Calculated properties

With PBEsol, we obtain for wurtzite AlSb (space group P63mc) a mean atomic volume of 29.1 Å³/atom. When AlSb (F-43m) is measured, the volume is 28.86 Å³/atom (diffraction).

With PBEsol, we obtain for ordered Ge0.5Si0.5C (space group R3m) a mean atomic volume of 11.2 Å³/atom.

With MACE-MPA-0 (machine-learned potential), we obtain for Ta6WC7 (space group C2/m) a mean atomic volume of 11.1 Å³/atom.

With PET-OMAD-S (machine-learned potential), we obtain for ordered Ge1.5Si1.5N4 (space group P-6) (+3% biaxial strain in the (0001) plane) a mean atomic volume of 11.9 Å³/atom.

With PBE, we obtain for NiSi (space group Pmmn) (-1.2% uniaxial strain along [010]) a mean atomic volume of 11.7 Å³/atom. In experiments on unstrained NiSi (Pnma), the volume is 12.15 Å³/atom (diffraction).

Calculations on VN (space group P63mc) (at 9 GPa) with PBEsol yield a mean atomic volume of 10.0 Å³/atom. When VN (Fm-3m) at ambient pressure is measured, the volume is 8.79 Å³/atom (diffraction).

With PBE+D3(BJ), we obtain for trigonal Se (space group P3221) (+3% uniaxial strain along [11-20]) a mean atomic volume of 24.8 Å³/atom. Measurements on unstrained Se (P3121) find a volume of 27.26 Å³/atom (diffraction).

Calculations on Cd3HgZn2S6 (space group Cm) (+2.4% uniaxial strain along [100]) with Stillinger-Weber (force field) yield a mean atomic volume of 23.3 Å³/atom.